Calculated properties

HSE06 predicts that PdCuZn4 [C2/m, No. 12] has a theoretical band gap of 0.00 eV. r2SCAN0 gives Cu2ZnSnS4 [I-4, No. 82] (P = 4 GPa) a theoretical smallest direct gap of 2.486 eV. rev-vdW-DF2 predicts that bcc Nb (ε_biax = +0.8% in the (110) plane) has a volume of 18.1 Å³ per atom. Measurements on unstrained Nb (Im-3m) find a volume of 18.07 Å³/atom (diffraction). v2-sregTM predicts that SrAuAs [P-6m2, No. 187] (ε_biax = +0.8% in the (0001) plane) has a theoretical band gap of 0.00 eV. SevenNet-l3i5 (machine-learned potential) predicts that BaMoWO6 [P-31m, No. 162] has a highest zone-centre vibration of the computed cell of 782.7 cm⁻¹ and an energy relative to the P312 order of 28.12 meV/atom. SG4 gives Pt7Al [Fm-3m, No. 225] a lowest optical phonon at the zone centre (negative if imaginary) of 54.34 cm⁻¹. r²SCAN predicts that Ti2WB2 [P4/mbm, No. 127] (remark: without LO-TO splitting) has a highest zone-center phonon frequency of 665 cm⁻¹. PET-OMat-S (machine-learned potential) gives BaMg2Cu3 [P4/mmm, No. 123] (remark: without LO-TO splitting) a highest zone-center phonon frequency of 263 cm⁻¹. PET-OMat-S (machine-learned potential) predicts that KInTe [Cmcm, No. 63] has a volume of 38.4 Å³ per atom. GFN1-xTB (tight binding) predicts that WSSe [P3m1] (remark: doubtful: it relaxed to a cell whose proportions differ from the given one's by over 8%) has a volume of 17.8 Å³ per atom. PBEsol gives ordered InAs0.375Sb0.625 [C222, No. 21] (uniaxial ε_[100] = -2.4%, ε_⊥ = 0) a density of states within about 0.4 eV of the Fermi level of 0.419 states/eV per atom and a uniaxial stress, positive in tension of -2.261 GPa. PBEsol gives 4H-Ge (shear strain of +3% between the [0001] and [11-20] directions) an energy relative to the unstrained cell of 2.482 meV/atom and a shear stress of 1.171 GPa. r²SCAN gives Y2Cu2In [P4/mbm, No. 127] (uniaxial strain ε = +0.8% along [110]) a volume of 21.2 Å³ per atom. rVV10 predicts that C5H5NTe3 [P-1, No. 2] has a volume of 15.1 Å³ per atom. PBEsol predicts that 2H-AlP (ε_biax = -2.25% in the (0001) plane) has a volume of 19.8 Å³ per atom. r²SCAN gives YLuNi2In4 [Amm2, No. 38] (remark: doubtful) a density of states within about 0.2 eV of the Fermi level of 0.415 states/eV per atom. GW (G₀W₀@r2SCAN) gives CsGeSbCl6 [P312] (on the lattice of CsGeSbBr6) a theoretical smallest direct gap of 4.753 eV. r²SCAN gives Rh5PtNi4 [P3m1, No. 156] a theoretical band gap of 0.00 eV. HSE06 gives Cd2In2O5 [R3m] a theoretical band gap of 1.60 eV. r²SCAN predicts that rhombohedral AgBiSe2 [R-3m] (at 1.5 GPa) has a volume of 24.3 Å³ per atom. When AgBiSe2 (R-3m) at ambient pressure is measured, the volume is 24.77 Å³/atom (diffraction). r²SCAN predicts that W2Co3PtNi2 [Pmm2, No. 25] (uniaxial strain ε = +1.5% along [001]) has a lattice constant a of 3.476 Å, a lattice constant b of 5.252 Å, a lattice constant c of 5.330 Å, a density of 14.62 g/cm³, a mean distance to the nearest neighbour of 2.500 Å and a shortest distance from Co to its first shell of neighbours of 2.464 Å. PBEsol predicts that Cu2CdSiSeS3 [P1, No. 1] has a volume of 19.6 Å³ per atom. revTPSS predicts that MnPd9Au2 [P4/mmm, No. 123] has a theoretical band gap of 0.00 eV. r²SCAN gives BaCaNH [P63mc] (+1.2% uniaxial strain along [0001]) an energy relative to the unstrained cell of 0.361 meV/atom and a uniaxial stress, positive in tension of 0.837 GPa.